Simulation summary

Task: estimate the AM05 result for CdCN2 (space group R-3m).
Answer: formation energy 0.00 eV per atom

Task: estimate the DFT (PBEsol) result for rhombohedral LiIn2NbO6 (space group R3, No. 146).
Answer: lowest optical phonon at the zone centre (negative if imaginary) 113.1 cm⁻¹, mean electronic relative permittivity 4.756, long-wavelength refractive index (mean over directions) 2.181 and birefringence (extraordinary less ordinary index) -0.106

Q: What does PET-OMAD-S (machine-learned potential) give for hexagonal Ga2O3 (space group P6_3/mmc, No. 194)?
A: The mean lattice thermal conductivity at 300 K is 6.126 W/(m K), the lattice thermal conductivity across the c axis at 300 K is 6.004 W/(m K), the lattice thermal conductivity along the c axis at 300 K is 6.371 W/(m K) and the mean lattice thermal conductivity at 300 K with a single isotope of each element is 6.156 W/(m K).
As measured, Ga2O3 (β, C2/m) has a thermal conductivity of 21 W/(m K).

Task: estimate the MACE-MPA-0 (machine-learned potential) result for Zr2TeS (space group Pmc21) (remark: doubtful: the cell and its end members may not have kept one structure).
Answer: energy of mixing from ZrTe and ZrS in the Pnma structure 145.0 meV/atom

Q: What does hybrid DFT (HSE06) give for orthorhombic ZrIrCu (space group Cmcm, No. 63) (under an applied pressure of 10 GPa)?
A: The density of states within about 0.2 eV of the Fermi level is 0.462 states/eV per atom.

Task: estimate the DFT (PBEsol) result for cubic MgZrPdAl (space group F-43m, No. 216).
Answer: formation energy -0.48 eV per atom

Q: What does DFT (r2SCAN) give for rhombohedral NaLuS2 (space group R-3m, No. 166)?
A: The mean lattice thermal conductivity at 300 K is 4.604 W/(m K), the lattice thermal conductivity across the c axis at 300 K is 5.697 W/(m K), the lattice thermal conductivity along the c axis at 300 K is 2.420 W/(m K) and the mean lattice thermal conductivity at 300 K with a single isotope of each element is 4.620 W/(m K).

Q: What does DFT (r2SCAN) give for Zn5Se3STe (space group Cm) (+2% biaxial strain in the (001) plane)?
A: The energy relative to the unstrained cell is 4.871 meV/atom and the mean in-plane stress, positive in tension is 1.656 GPa.

Task: estimate the LDA+U result for tetragonal LaCuOTe (space group P4/nmm, No. 129).
Answer: theoretical smallest direct gap 1.264 eV
Experiment gives it a band gap of 2.31 eV (293 K, optical absorption edge).

Task: estimate the DFT-LDA result for orthorhombic MgRuO4 (space group Pnc2, No. 30) (+1.6% (001) biaxial strain).
Answer: density of states within about 0.4 eV of the Fermi level 0.605 states/eV per atom, energy relative to the unstrained cell 3.582 meV/atom and mean in-plane stress, positive in tension 3.925 GPa

Q: What does SevenNet-l3i5 (machine-learned potential) give for HfSc3In4 (space group I4/mmm)?
A: The bulk modulus is 76 GPa.

Q: What does DFT (PBEsol) give for orthorhombic Hf2NbTiN4 (space group Pmm2, No. 25)?
A: The bulk modulus is 290 GPa.

Q: What does PET-OMat-S (machine-learned potential) give for In4GaP5 (space group I-4)?
A: The shear modulus (Hill average) is 34.10 GPa, the Young's modulus (Hill average) is 86.32 GPa, the elastic constant C11 is 99.43 GPa, the elastic constant C12 is 38.58 GPa, the elastic constant C13 is 46.43 GPa and the elastic constant C33 is 91.43 GPa.

Task: estimate the DFT (r2SCAN) result for orthorhombic ScHf2N3 (space group Immm, No. 71).
Answer: density of states within about 0.2 eV of the Fermi level 0.244 states/eV per atom, Drude plasma energy (mean over directions) 7.464 eV and resistivity times mean free path, ρλ (mean over directions) 9.107 10⁻¹⁶ Ω m²

Q: What does DFT-LDA give for orthorhombic Y2SeSTe (space group Imm2, No. 44)?
A: The highest zone-centre vibration of the computed cell is 272.6 cm⁻¹.

Task: estimate the DFT (PBEsol) result for tetragonal LaAl2Sb (space group P4/mmm, No. 123).
Answer: lowest optical phonon at the zone centre (negative if imaginary) 48.56 cm⁻¹

Q: What does PBE0 give for Ga3AlPAs3 (space group P3m1) (-1% biaxial strain in the (0001) plane)?
A: The theoretical smallest direct gap is 2.500 eV.

Task: estimate the PET-OMat-S (machine-learned potential) result for trigonal TiNb2AlC2 (space group P3m1, No. 156).
Answer: volume 13.4 Å³ per atom

Task: estimate the DFT (r2SCAN) result for tetragonal AgNi2AlO4 (space group I-42m, No. 121) ((110)-plane biaxial strain: +2.4%, cell clamped out of plane).
Answer: theoretical band gap 0.60 eV

Task: estimate the MACE-MPA-0 (machine-learned potential) result for cubic Rb2SiH6 (space group Fm-3m, No. 225).
Answer: formation energy -0.23 eV per atom

Q: What does DFT (PBEsol) give for rhombohedral Cd2GaBiO6 (space group R3, No. 146) (at the lattice parameters of Cd2AlBiO6)?
A: The lowest optical phonon at the zone centre (negative if imaginary) is 94.84 cm⁻¹.

Q: What does DFT (r2SCAN) give for monoclinic CoFI (space group P2_1/m, No. 11) (remark: doubtful: it includes the strain energy of another functional's geometry)?
A: The formation energy is -1.24 eV per atom.

Q: What does evGW@r²SCAN give for NaMgBN2 (space group I-4m2)?
A: The theoretical band gap is 4.39 eV.

Task: estimate the DD-PBE0 result for tetragonal CuScS2 (space group I-42d, No. 122) (+2.25% shear, axes [001] and [110]).
Answer: theoretical smallest direct gap 2.286 eV
In the lab, unstrained CuScS2 (P3m1) shows a smallest direct gap of 2.3 eV (optical absorption).